Compound; Space group; Case; Functional; Remark; Result; experimental value
ScPtGaAl; -; (110) film, about 12 Å thick (on the ordered crystal's own axes), with Lu for the outermost Sc; HSE12s; -; work function 3.1 eV; -
AlBN2; P3m1, trigonal; neutral nitrogen-on-aluminum antisite (N_{Al}), calculated in a cell of 36 atoms; r2SCAN; -; "mean outward shift of the defect site's first shell of neighbours -0.080 Å; largest shift of a host atom 0.285 Å"; -
Ca5N2SeS; Cm; -; r2SCAN; -; volume 21 Å³/atom; -
FePt2Ni2(11-20) surface; R3m, rhombohedral; slab thickness = 5.3 Å; r2SCAN; -; "density of states within about 0.2 eV of the Fermi level 0.735 states/eV per atom; spin polarisation near the Fermi level -51.28 %; largest spin moment on one atom 3.265 μB"; -
CaCu6O8; Fm-3m; -; TASK; -; density of states within about 0.4 eV of the Fermi level 0.463 states/eV per atom; -
CoPt2Ni; Pmm2, orthorhombic; neutral platinum-on-nickel antisite (Pt_{Ni}), 32-atom supercell, referenced to the pure elements; PET-OMat-S (machine-learned potential); -; formation energy 0.1 eV; -
Hf5Ge3N; P6_3/mcm, hexagonal; neutral carbon interstitial defect (C_{i}), calculated in a cell of 36 atoms; optB88-vdW; -; density of states within about 0.4 eV of the Fermi level 0.381 states/eV per atom; -
KGaSe2; C2/c, monoclinic; -; LDA; -; calculated band gap 2.2 eV; -
Mo4S3Te5; Cm, monoclinic; -; rev-vdW-DF2; -; volume 23 Å³/atom; -
TaIrCoAl; R3m, rhombohedral; cadmium incorporated on the aluminum sublattice (Cd_{Al}), on 1 of 8 sublattice sites; PBEsol; -; substitution energy 1.9 eV; -
NbMoSSe3; Pmm2, orthorhombic; neutral selenium-on-sulfur antisite (Se_{S}), 24-atom supercell, referenced to the pure elements; MACE-MPA-0 (machine-learned potential); doubtful: it includes the strain energy of another functional's geometry; formation energy 0.3 eV; -
In3Al2AsSb4; C2; -; HSE06; -; volume 31 Å³/atom; -
TiFePt2(1 0 0) surface; I4/mmm, tetragonal; slab thickness = 7.7 Å; EAM (force field); -; surface energy 2.3 J/m2; -
Tl2ZrF6(10-10) surface; P-3m1, trigonal; slab thickness = 10.5 Å; r2SCAN; -; ionization energy 7.5 eV; -
Zr6CN2; P-31m, trigonal; -; PBEsol; -; volume 16 Å³/atom; -
Zr2Sn(1 0 0) surface; Pnma, orthorhombic; slab thickness = 11.8 Å; MACE-MPA-0 (machine-learned potential); -; surface energy 1.4 J/m2; -
Zn2SnSi2O8; C2/m; neutral H interstitial, 26-atom cell, from the pure elements; PET-OMat-S (machine-learned potential); -; formation energy 0.3 eV; -
famatinite-type Cu3AsSe4; -; niobium incorporated on the copper sublattice (Nb_{Cu}) (site 2 of 2), on 1 of 15 sublattice sites; HISS; doubtful: the run may have ended in a false, metastable or unconverged electronic or spin state; density of states within about 0.4 eV of the Fermi level 0.184 states/eV per atom; -
tolovkite (IrSbS); P2_13, cubic; bromine incorporated on the sulfur sublattice (Br_{S}), on 1 of 8 sublattice sites; HSE06; doubtful: it includes the strain energy of another functional's geometry; substitution energy 2.4 eV; -
Au6InBi5; R32, rhombohedral; -; TM; doubtful: it includes the strain energy of another functional's geometry; energy of mixing from AuBi and AuIn in the P63/mmc structure 8.373 meV/atom; -
HfP2O6F2; P-3m1, trigonal; -; r2SCAN+D3(BJ); -; formation energy -3.1 eV/atom; -
TaNb2Fe8Al; P3m1, trigonal; -; r2SCAN; -; "density of states within about 0.4 eV of the Fermi level 0.763 states/eV per atom; spin polarisation near the Fermi level 19.79 %; largest spin moment on one atom 2.497 μB"; -
Nb3Te4; P6_3/m, hexagonal; sodium incorporated on the niobium sublattice (Na_{Nb}), on 1 of 18 sublattice sites; HSE06; -; substitution energy 0.7 eV; -
NbW2Si6(1 1 0) surface; I4/mmm, tetragonal; slab thickness = 4.5 Å; r2SCAN; -; density of states within about 0.2 eV of the Fermi level 0.622 states/eV per atom; -
4H-SiC; P63mc; W substituting for Si (site 1 of 2), 1 in 16; LDA; -; "net spin moment of the cell 0.000 μB; largest spin moment on one atom 0.000 μB"; -
V6WGe; Pm-3, cubic; neutral germanium-on-vanadium antisite (Ge_{V}), calculated in a cell of 32 atoms; optPBE-vdW; -; density of states within about 0.4 eV of the Fermi level 0.969 states/eV per atom; -
MgSc2TaN4; P2/m; -; HISS; -; density of states within about 0.4 eV of the Fermi level 0.123 states/eV per atom; -
hexagonal strontium aluminate; P6_3, hexagonal; -; PBEsol; -; "lattice constant a 8.898 Å; lattice constant c 8.371 Å"; a = 8.926, c = 8.498 Å (diffraction)
Pd2B; Pnnm, orthorhombic; silver incorporated on the palladium sublattice (Ag_{Pd}), on 1 of 16 sublattice sites; PBEsol; -; substitution energy 1.2 eV; -
TaMn; -; (110) film, about 13 Å thick, with Ru for the outermost Mn; rMS-RPBEl; -; work function 4.7 eV; -
Pt3Ni5; Cmmm, orthorhombic; -; PBEsol; -; "lattice constant a 7.191 Å; lattice constant b 7.385 Å; lattice constant c 3.696 Å; density 14.87 g/cm³; mean distance to the nearest neighbour 2.547 Å; mean distance from Pt to its 12 nearest neighbours 2.596 Å"; -
MgZrNb2O8; C2, monoclinic; neutral magnesium-on-niobium antisite (Mg_{Nb}) (site 1 of 2), calculated in a cell of 24 atoms; PBEsol; -; "net spin moment of the cell 2.926 μB; largest spin moment on one atom 0.607 μB"; -